Simulation summary

| compound | symmetry | system | theory | result | experimental value |
|---|---|---|---|---|---|
| Rb2NaYBr6 | Fm-3m, no. 225 | - | r2SCAN+rVV10 | volume per atom 35 Å³ per atom | - |
| SiO2 | I-43m, no. 217 | - | DFT-PBE | D_calc 1.72 g cm⁻³; decomposition energy (negative if stable) 6 meV/atom; cohesive energy (E_coh) 6.38 eV/atom | SiO2 (amorphous, fused quartz): density 2200 kg/m³ (298 K); SiO2 (α-quartz, P3121): cohesive energy 6.3861 eV per atom (0 K) |
| MnCoP | P4/nmm, no. 129 | - | DFT-r2SCAN | volume per atom 12 Å³ per atom | MnCoP (Pnma): volume 11.68 Å³/atom (diffraction) |
| Ag2PdCl5 | P-1, no. 2 | - | DFT-HSE06 | calculated VBM–CBM gap 0.6 eV | - |
| TlHgSbTe3 | Cc, no. 9 | - | r2SCAN+rVV10 | shear modulus G 12.6 GPa; Young modulus 31.7 GPa | - |
| Zn2NBr | Pna2_1, no. 33 | - | DFT-r2SCAN | volume per atom 18 Å³ per atom | - |
| Sr2ZrGeO6 | P6_3/mmc, no. 194 | - | DFT-r2SCAN | magnetic moment 0.0 μB per atom | - |
| Hf3Ta2Si3C | P6_3/mcm, no. 193 | - | DFT-r2SCAN | volume per atom 16 Å³ per atom | - |
| Ba2MgCl6 | P2_1/c, no. 14 | - | DD-r2SCANH with spin-orbit coupling | smallest vertical gap relative to the band gap E_g, both from DD-r2SCANH 0.00 eV | - |
| SrPd2O4 | I4_1/a, no. 88 | - | DFT-r2SCAN | E_form -1.3 eV/atom | - |
| Mn6Pt9Cu2Ga2 | P4mm, no. 99 | - | DFT-r2SCAN | E_form -0.6 eV/atom | - |
| Th(CN2)2 | P4/mcc, no. 124 | - | DFT-HSE06 | calculated VBM–CBM gap 1.9 eV | - |
| NbW2B6 | P6/mmm | - | DFT-r2SCAN | shear modulus G 138.7 GPa; Young modulus 363 GPa | - |
| ordered Cs0.5Li0.5Cl | C2/c, no. 15 | - | DFT-HSE06 | calculated VBM–CBM gap 6.7 eV | - |
| ordered Mg0.5Cd0.5PtO3 | R3, no. 146 | - | DFT-HSE06 | calculated smallest direct band-gap energy E_g,dir 3.46 eV | - |
| Zr2Co | I4/mcm, no. 140 | - | DFT-r2SCAN | maximum magnetic moment on an individual atom 0.87 μ_B; volume magnetization μ_0M 0.00 T; Fermi-level spin polarization magnitude 0.0 %; energy gain of the FM state over the most stable alternative spin configuration -20 meV per magnetic atom | - |
| VCrGaC | P63mc | - | DFT-r2SCAN | magnetic moment 0.0 μB per atom | - |
| Sn2OICl | Cmme | - | r2SCAN+rVV10 | magnetic moment 0.0 μB per atom | - |
| orthorhombic Al2W3O12 | - | - | DFT-HSE06 | volume per atom 16 Å³ per atom | - |
| LaCu3Ni4O12 | Im-3, no. 204 | - | DFT-r2SCAN | volume per atom 9 Å³ per atom | - |
| SnGe2O6 | P4_2/mnm, no. 136 | - | DFT-PBEsol | magnetic moment 0.0 μB per atom | - |
| Y7Te8I5 | Cm, no. 8 | gap: HSE06, wavelength: 589, thickness: 500 | r2SCAN+D4 with independent particles and HSE06's gap | IPA optical dielectric constant 6.38 | - |
| C3N3Cl3 | C2/c, no. 15 | - | r2SCAN+D4 | D_calc 1.96 g cm⁻³; decomposition energy (negative if stable) 104 meV/atom | - |
| Y2Cu15Al2 | R-3m, no. 166 | - | DFT-r2SCAN | magnetic moment 0.0 μB per atom | - |